Computed values

compound  space group  case  experiment  method  remark  result
GeSn3S5Se3  Pm  +0.8% biaxial strain in the (001) plane  -  PBE0@PBE  -  theoretical E_g (direct) 1.946 eV
AlGa2InAs4  P-4m2, no. 115  uniaxial strain ε = -3.6% along [100]  -  PET-OMAD-S+D3(BJ) (machine-learned potential)  -  energy relative to the unstrained structure 8.846 meV/atom; uniaxial stress σ (positive in tension) -3.453 GPa
SnGeO4  P2/c, no. 13  biaxially strained by -1% in the (001) plane  -  PET-MAD-S 1.6 (machine-learned potential)  -  energy relative to the unstrained structure 2.487 meV/atom; mean in-plane stress σ_∥ (positive = tensile) -3.936 GPa
NiO  P4_2/mmc, no. 131  uniaxial strain ε = -1% along [100]  -  rigid-ion Morse (force field)  -  frequency of the lowest Γ-point optical mode (negative values denote imaginary frequencies) 95.03 cm^-1
Al2SrSi2  P-3m1, no. 164  -  -  PBE  -  average DOS within approximately ±0.2 eV of the Fermi level 0.131 states/eV per atom
cubic perovskite CaSnO3  Pm-3m  -  -  r2SCAN  without LO-TO splitting  highest-frequency Γ mode without LO–TO splitting 764 cm^-1
Ti8CN3  C222, no. 21  -  -  PET-MAD-S 1.6 (machine-learned potential)  -  mean atomic volume 13 Å³/atom
ZrSi  Fm-3m, no. 225  -  -  PBE  -  K_0 114 GPa
C2/c clinoferrosilite (FeSiO3)  -  spin-polarized, FM  -  revTPSS  -  magnetic moment per atom 0.8 Bohr magnetons per atom
AlIn2N3  Immm, no. 71  -  -  r2SCAN  -  mean atomic volume 11 Å³/atom
ZrTiO4  I-4m2  -  -  rigid-ion Morse (force field)  -  stiffness matrix element C44 52.73 GPa; polycrystalline Poisson's ratio ν (Hill average) 0.325; polycrystalline longitudinal sound velocity 8.250 km/s; speed of sound (shear waves, polycrystal) 4.199 km/s; θ_D from elastic constants 597.1 K
CuRuBC  Amm2, no. 38  -  -  PET-OMat-S (machine-learned potential)  without LO-TO splitting  highest-frequency Γ mode without LO–TO splitting 835 cm^-1
B1 KCl  -  -  highest zone-centre phonon 145.4 cm⁻¹  PBEsol  without LO-TO splitting  highest-frequency Γ mode without LO–TO splitting 139 cm^-1
In2CS  P3m1, no. 156  -  -  LDA  doubtful  isotropic shear modulus μ (Hill approximation) 33.01 GPa; E_Hill 87.16 GPa; stiffness matrix element C11 145.0 GPa; stiffness matrix element C12 66.71 GPa; stiffness matrix element C13 37.29 GPa; stiffness matrix element C33 154.6 GPa
alpha-PbO2-type SnO2  Pbcn  -2.25% uniaxial strain along [100], other dimensions held  SnO2 (Pbcn): band gap 3.74 eV (film, optical transmission)  PBEsol  -  theoretical E_g 1.5 eV
MoS2  -  atomically thin sheet, both in-plane lattice constants changed by -0.8%  -  HSE06  -  ionization potential 6.3 eV
Rh3Fe3AsP2  Pm, no. 6  +2.25% strain along the [010] axis, no transverse cell relaxation  -  PBE  -  average DOS within approximately ±0.2 eV of the Fermi level 0.707 states/eV per atom; electron spin polarization in an energy window around E_F -75.74 %; maximum local spin moment 2.455 μB; uniaxial stress σ (positive in tension) 4.375 GPa
Zn3Mn  P4/mmm, no. 123  +1.6% biaxial strain in (001), no Poisson relaxation  unstrained Zn3Mn (α): ordered moment 2.5 μB (for Mn, neutron diffraction)  PBE  -  average DOS within approximately ±0.4 eV of the Fermi level 0.432 states/eV per atom; maximum local spin moment 2.916 μB; energy relative to the unstrained structure 3.414 meV/atom; mean in-plane stress σ_∥ (positive = tensile) 2.926 GPa
InGa3O6  R32  -  -  PBE  -  formation energy -1.7 eV per atom
PbGe3Se4  Pm, no. 6  biaxially strained by +1.5% in the (001) plane  -  rev-vdW-DF2  doubtful  effective mass of electrons 0.30 m_0
In3ScB3  R3m, no. 160  biaxially strained by +1.5% in the (0001) plane  -  PBEsol  -  average DOS within approximately ±0.2 eV of the Fermi level 0.393 states/eV per atom; energy relative to the unstrained structure 2.946 meV/atom; mean in-plane stress σ_∥ (positive = tensile) 1.640 GPa
NbOBrI  -  atomically thin sheet  -  PBE  -  CBM depth below vacuum 4.5 eV
Ni  I4/mmm, no. 139  -  Ni (Fm-3m): volume 10.94 Å³/atom (diffraction)  EAM (force field)  -  mean atomic volume 11 Å³/atom
CoNiCu  Cm  -  -  PBEsol  -  magnetic moment per atom 0.7 Bohr magnetons per atom
InScYN3  C2/m, no. 12  pressure: 16 GPa  -  GLLB-SC  -  theoretical E_g 2.6 eV
In2Sb2Se3Te3  Cm  on the lattice of Bi2Sb2Se3Te3  -  rev-vdW-DF2  -  theoretical E_g 0.4 eV
Al3GaN4  Pm-3m  at 6 GPa  Al0.75Ga0.25N (alloy, wurtzite, P63mc): band gap 5.25 eV (film, 300 K, deep-UV photoluminescence)  LDA (VWN)  -  theoretical E_g 1.8 eV
WVS4  P-6m2  +1% biaxial strain in the (0001) plane, other dimensions held  -  PBE+D3(BJ)  -  average DOS within approximately ±0.2 eV of the Fermi level 0.297 states/eV per atom; electron spin polarization in an energy window around E_F -45.13 %; maximum local spin moment 0.648 μB
cubic BaCl2  -  uniaxial strain ε = +1% along [001]  unstrained BaCl2 (Fm-3m): volume 32.95 Å³/atom (diffraction)  MACE-MPA-0 (machine-learned potential)  -  mean atomic volume 34 Å³/atom
ZnSrSbF  P4/nmm, no. 129  -  -  SevenNet-0+D3(BJ) (machine-learned potential)  -  mean atomic volume 22 Å³/atom
In3AlN4  Pm-3m, no. 221  -  -  PBEsol  -  isotropic shear modulus μ (Hill approximation) 117.7 GPa; E_Hill 293.5 GPa; stiffness matrix element C11 308.1 GPa; stiffness matrix element C12 136.4 GPa; stiffness matrix element C44 145.3 GPa
TiRuSr2O6  P4/mmm, no. 123  -  -  PBE  doubtful  magnetic moment per atom 0.0 Bohr magnetons per atom